Computed values

Task: estimate the r²SCAN result for BaSr2MgP2O in I4mm.
Answer: ΔE_f -1.5 eV atom⁻¹

Q: What does r²SCAN give for ordered In0.125Ga0.375Al0.5As in C2?
A: The calculated band gap is 1.3 eV.

Q: What does r²SCAN give for Pb4SnSTe4 in I4mm?
A: The electron band mass is 0.50 m_0.

Task: estimate the HSE result for Ti2BiAs in R-3m.
Answer: C13 76.51 GPa, C33 167.9 GPa, C44 75.06 GPa, Poisson's ratio (Hill) 0.281, polycrystalline longitudinal elastic wave velocity v_l 4.704 km/s and transverse sound velocity v_t of the polycrystalline aggregate 2.596 km/s

Q: What does HSE give for ordered SrCaSi0.5Ge0.5 in Imma (under biaxial strain of +3% in the (001) plane)?
A: The longest center-to-vertex distance in the Ge coordination polyhedron is 3.112 Å and the relative change in the (001) interplanar spacing is -2.631 %.

Q: What does optB88-vdW give for PbFCl-type BaFI?
A: The average volume per atom is 30 Å³/atom.
As measured, it has a volume of 28.74 Å³/atom (diffraction).

Task: estimate the GGA-PBEsol result for NbWMoCo5 in Amm2.
Answer: incompressibility 269 GPa

Task: estimate the r²SCAN result for Li2HgSiS2Se2 in Ama2.
Answer: calculated band gap 1.7 eV

Task: estimate the TASK result for ordered Sn0.25Ge0.75Se0.75Te0.25 in Amm2 (under biaxial strain of +2% in the (100) plane).
Answer: median photon energy hν for optical transitions 2.282 eV

Q: What does Hartree-Fock give for LiNbO2 in P63/mmc (-1.2% uniaxial strain along [11-20])?
A: The calculated smallest direct gap is 8.296 eV.

Task: estimate the GGA-PBEsol result for Cs2LiAgBr2Cl2 in Pmm2.
Answer: median photon energy hν for optical transitions 8.466 eV

Q: What does GGA-PBEsol give for Sr2Ca2SbBiSe in I4mm?
A: The electron band mass is 0.25 m_0.